Computed values

## wurtzite AlSb (space group P63mc)
HSE06@PBE results
theoretical lowest direct band-gap energy E_dir: 1.514 eV
experimental value: AlSb (zincblende, F-43m): smallest direct gap 2.3 eV (295 K, critical point E0, electroreflectance)

## GaAlO3 (space group Cm), +2% biaxial strain in the (100) plane, other dimensions held
revPBE+D3(BJ) results
theoretical lowest direct band-gap energy E_dir: 2.829 eV
experimental value: GaAlO3 (alloy, R-3c): band gap 6.45 eV (film, XPS energy-loss onset)

## lead titanium oxide (PbTiO3) (space group R32)
GW (G0W0 from PBEsol) results
theoretical lowest direct band-gap energy E_dir: 1.404 eV

## ordered Sn0.25Si0.75C (space group P3m1), +3% biaxial strain in the (0001) plane, other dimensions held
GW (G0W0 from PBE) results
theoretical lowest direct band-gap energy E_dir: 3.385 eV

## silicon dioxide (SiO2) (space group I-4), +1.5% biaxial strain in the (110) plane
HSE06@PBE results
theoretical lowest direct band-gap energy E_dir: 7.326 eV
experimental value: unstrained SiO2 (P42/mnm): optical gap 8.75 eV (single crystal, 290 K, optical absorption threshold)

## InAlO3 (space group P6_3/mmc)
rSCAN results
theoretical lowest direct band-gap energy E_dir: 3.310 eV

## ordered Hf0.25Zr0.75O2 (space group Cmmm), at 4 GPa
HSE06@PBE results
theoretical lowest direct band-gap energy E_dir: 5.490 eV

## CsRbTeI6 (space group F-43m), +4.5% uniaxial strain along [001], other dimensions held
DFT-HSE06 results
theoretical lowest direct band-gap energy E_dir: 2.249 eV